Computed values

Al<sub>3</sub>GaO<sub>6</sub> in Cm, no. 8, neutral O vacancy (VO) (site 2 of 6), relative to the pure elements, supercell of 40 atoms by MACE-MPA-0 (machine-learned potential) -> energy of formation 6.98 eV
TiNb<sub>2</sub>MoSi<sub>8</sub> in C222, no. 21 by MS2 -> density of states within about 0.4 eV of the Fermi energy 0.354 states/eV per atom
FeCoNi in I4mm, no. 107 by SevenNet-0 (machine-learned potential) (remark: doubtful: it relaxed to a cell whose proportions differ from the given one's by over 8%) -> bulk modulus 57 GPa; vs measured: FeCoNi (alloy, Fm-3m): bulk modulus = 177 GPa (from single-crystal sound velocities)
WMoS4 in R3m, neutral W vacancy, 24-atom cell by PBE+D3(BJ) -> average outward relaxation of the first-neighbor shell around the defect -0.010 Å, maximum host-atom displacement 0.062 Å
CdZn3S2Se2 in P3m1, (11-20) surface, 4.0 Å film by revPBE -> electron affinity 3.13 eV
(11-20)-oriented rhombohedral Al<sub>4</sub>C<sub>3</sub> surface, 5.0 Å thick film by BLYP (remark: doubtful: it includes the strain energy of another functional's geometry) -> surface energy σ 1.73 J/m²
TiRuO4 in P-421m, (100) surface, 7.0 Å film by r2SCAN meta-GGA -> surface energy σ 1.49 J/m²
BiOBr, 2D sheet by DFT-LDA -> VBM depth below vacuum 7.52 eV
ScV<sub>2</sub>N<sub>2</sub>Br in P-6m2, no. 187, neutral native Br interstitial (Br<sub>i</sub>), 24-site supercell by DFT (PBEsol) -> maximum host-atom displacement 1.699 Å
CdZn<sub>2</sub>TeSe<sub>2</sub> in P3m1, no. 156 by PET-OMat-S+D3(BJ) (machine-learned potential) -> formation energy -0.51 eV atom⁻¹
NaBiO2 in C2/c by DFT (PBE) -> mean atomic volume 16.1 Å³/atom; vs measured: volume = 15.60 Å³/atom (diffraction)
AlGaAs2 in P3m1 by DFT (PBEsol) -> lattice parameter along the a axis 3.996 Å, lattice constant c 6.579 Å, crystallographic density D<sub>x</sub> 4.499 g/cm3, average nearest-neighbor distance ⟨d<sub>NN</sub>⟩ 2.451 Å, average distance from Al to its 4 nearest neighbors 2.453 Å
In<sub>2</sub>Al<sub>2</sub>P<sub>3</sub>As in Pm, no. 6 by PBE+D3 (remark: doubtful: it includes the strain energy of another functional's geometry) -> formation energy -0.38 eV atom⁻¹
Ti<sub>4</sub>MoAl<sub>3</sub> in Cm, no. 8, Nb-for-Ti substitution (NbTi) (next to 6 Al and 8 Ti), 12.5% Nb-doped, at a (100) biaxial strain of -3% (ordered structure's axes) by DFT (PBEsol) -> lattice parameter along the a axis 10.34 Å, b-axis lattice constant 8.850 Å, lattice constant c 2.724 Å, ⟨d⟩ from the doped site to its 14 NNs 2.919 Å, volume change per atom -0.005 %
Pt4SiGe in Cmmm, neutral Ge vacancy, 24-atom cell by DFT (PBE) -> average outward relaxation of the first-neighbor shell around the defect -0.085 Å, maximum host-atom displacement 0.087 Å
D023 HfAl<sub>3</sub> by DFT-LDA -> lattice parameter along the a axis 3.930 Å, lattice constant c 16.89 Å, crystallographic density D<sub>x</sub> 6.609 g/cm3, average nearest-neighbor distance ⟨d<sub>NN</sub>⟩ 2.779 Å, shortest nearest-neighbor distance 2.779 Å; vs measured: a = 3.989, c = 17.156 Å (ZrAl3 type), density = 6.31 g/cm³ (X-ray)